Simulation summary

Calculations on HfTaS3Se (space group Pm) with rVV10 yield an incompressibility of 42 GPa.
With WC, we obtain for a (1 1 0)-oriented NbMo surface (space group Pm-3m) (11.3 Å film) (remark: doubtful: it includes the strain energy of another functional's geometry) a surface energy of 2.93 J m⁻².
Calculations on a sheet of Pt5Se7Te3 (space group Cm) (2 layers) with r2SCAN+D3(BJ) (remark: doubtful: the gap is so narrow that the bands may be crossed or inverted) yield a calculated direct band gap of 0.327 eV.
Calculations on MgS (space group Cmc21) with hybrid DFT (HSE06) yield an average volume per atom of 22.6 Å³ per atom. As measured, MgS (Fm-3m) has a volume of 17.61 Å³/atom (diffraction).
Calculations on a (0 0 1)-oriented Ta6RhPt5 surface (space group Immm) (17.8 Å film) with optB86b-vdW yield a workfunction of 4.67 eV.
With hybrid DFT (HSE06), we obtain for the point defect Cu_Mg in Mg2YPt9 (space group P4/mmm) (1 in 4) a D(E) averaged from about 0.4 eV below to about 0.4 eV above E_F of 0.636 states/eV per atom.
Calculations on the point defect V_Bi (q = 0) in cubic potassium bismuthide (space group Fm-3m) (32-atom cell, K-rich) with hybrid DFT (HSE06) (remark: doubtful: it includes the strain energy of another functional's geometry) yield a formation energy of 1.05 eV.
With hybrid DFT (HSE06), we obtain for the point defect Te_Sb in RaCa2Sb2 (space group P-3m1) (1 in 12) (remark: doubtful) a net magnetic moment of the simulation cell (spin only) of 0.500 μB and a maximum local spin moment of 0.010 μB.
Calculations on a (1 0 0)-oriented YAu2Al2 surface (space group I4/mmm) (10.2 Å film) with DFT (PBEsol) yield a surface energy of 1.44 J m⁻².
With DFT (r2SCAN), we obtain for the point defect Ag_Au in CaLaAuZn (space group F-43m) (1 in 8) a lattice parameter along the a axis of 7.402 angstrom, a ⟨d_NN⟩ (dopant site, 8-fold coordination) of 3.240 angstrom and a relative change in mean atomic volume of 0.362 %.
With DFT (r2SCAN), we obtain for a (1 1 0)-oriented CaPdBi surface (space group F-43m) (11.8 Å film) an average nearest-neighbour interatomic distance of 2.832 angstrom, a slab thickness d between the centres of the outermost atoms of 9.560 angstrom and a smallest interatomic separation of 2.771 angstrom.
Calculations on a (11-20)-oriented BaPdNiGa surface (space group R3m) (4.3 Å film) with DFT (PBEsol) (remark: doubtful) yield a D(E) averaged from about 0.2 eV below to about 0.2 eV above E_F of 0.782 states/eV per atom.
With hybrid DFT (HSE06), we obtain for a (0 1 0)-oriented Sc5TiAs6 surface (space group C2/m) (5.7 Å film) a calculated band gap E_g of 0.00 eV.
Calculations on a sheet of ZrSnS3Se (space group Cm) (1 layer) with r2SCAN+rVV10 (remark: doubtful: the smearing may have much effect on the result) yield an ionization potential of 6.64 eV.
Calculations on SrBeAsH (space group P3m1) with hybrid DFT (HSE06) yield a lattice parameter along the a axis of 3.989 angstrom, a length of lattice vector c of 4.711 angstrom, a D_calc of 4.413 g cm⁻³, an average nearest-neighbour interatomic distance of 1.912 angstrom and a smallest interatomic separation of 1.462 angstrom.
With DFT (PBEsol), we obtain for the point defect V_Ni (q = 0) (site 2 of 2) in Ni3Se4O10Cl2 (space group C2/m) (38-atom cell, from the pure elements) (remark: not the ground state; doubtful: the cell isn't fully relaxed) a formation energy of 2.28 eV.
With DD-RSH-CAM, we obtain for Cd3Zn3SSe5 (space group P3m1) a calculated largest energy gap near the Fermi level of 1.921 eV and a calculated highest occupied to lowest unoccupied eigenvalue gap of 1.921 eV.
Calculations on the point defect V_S (q = 0) (site 1 of 3) in Pb6S5Se (space group Pmmm) (24-atom cell) with hybrid DFT (HSE06) (remark: doubtful: the k-points may have missed a band edge, or a crossing of bands) yield a calculated highest occupied to lowest unoccupied eigenvalue gap of 0.074 eV.
With DFT (r2SCAN), we obtain for a neutral Te-on-Se antisite in Cd4SSeTe2 (space group P-4m2) (32-atom cell, from the pure elements) a formation energy of 0.40 eV.
Calculations on the point defect Sn_Ge in BaPdSiGe2 (space group I4mm) (1 in 10) with DFT (PBEsol) yield a substitution energy E_sub of 0.11 eV.
Calculations on the (311) surface of Li2O (space group Fm-3m) (13.8 Å film) with HISS (remark: doubtful: it includes the strain energy of another functional's geometry) yield a surface energy of 1.64 J m⁻².
With HSE06+D3(BJ), we obtain for the point defect Sn_Ta (q = 0) in TaSnS2Se2 (space group P-3m1) (24-atom cell) a D(E) averaged from about 0.4 eV below to about 0.4 eV above E_F of 0.201 states/eV per atom.
Calculations on SiC2N4 (space group Pn-3m) with DFT-LDA yield a calculated band gap E_g of 4.23 eV.
Calculations on the point defect V_Fe (q = 0) (site 6 of 6) in Fe14ZnGe (space group Cmmm) (32-atom cell) with DFT (PBEsol) yield a D(E) averaged from about 0.4 eV below to about 0.4 eV above E_F of 0.971 states/eV per atom, a spin polarisation near the Fermi level of 0.52 %, a net magnetic moment of the simulation cell (spin only) of 57.72 μB and a maximum local spin moment of 2.399 μB.
Calculations on the point defect Zn_Ag in Ca2Ag2Al3 (space group C2/m) (1 in 12) with vdW-DF-cx yield a D(E) averaged from about 0.4 eV below to about 0.4 eV above E_F of 0.484 states/eV per atom.
Calculations on the point defect Sc_Y in Y2Rh2In (space group C2/m) (1 in 12) with DFT (PBEsol) (remark: doubtful: it relaxed to a cell whose proportions differ from the given one's by over 8%) yield a D(E) averaged from about 0.4 eV below to about 0.4 eV above E_F of 0.644 states/eV per atom.
With r2SCAN+D3(BJ)-ATM, we obtain for a (0001)-oriented MgCu2Zn4 surface (space group R-3m) (6.2 Å film) a surface energy of 1.35 J m⁻².
With DFT (PBEsol), we obtain for the (0 0 1) facet of thallium manganese chloride (TlMnCl3) (space group Pnma) (7.2 Å film) a surface energy of 0.13 J m⁻².
Calculations on the (001) surface of NaGaAs (space group C2/m) (7.1 Å film) with rVV10 (remark: doubtful: it includes the strain energy of another functional's geometry) yield a surface energy of 0.32 J m⁻².
Calculations on the point defect Ag_Al (6-fold site) in θ-alumina (space group C2/m) (1 in 12) with DD-RSH-CAM (remark: doubtful) yield a calculated largest energy gap near the Fermi level of 4.586 eV. When undoped Al2O3 (θ, C2/m) is measured, the band gap is 7.4 eV.
Calculations on YPdNiIn (space group F-43m) with DFT (PBEsol) yield a D(E) averaged from about 0.2 eV below to about 0.2 eV above E_F of 0.589 states/eV per atom, a mean Fermi velocity ⟨v_F⟩ of 5.559 10⁵ m/s, a VRH shear modulus G of 36.37 GPa, a VRH-averaged elastic modulus E of 98.90 GPa, an elastic stiffness constant C11 of 157.1 GPa and an elastic stiffness constant C12 of 97.48 GPa.
With DFT (PBEsol), we obtain for the (010) surface of ScIn2N3 (space group Immm) (7.0 Å film) a calculated band gap E_g of 0.60 eV.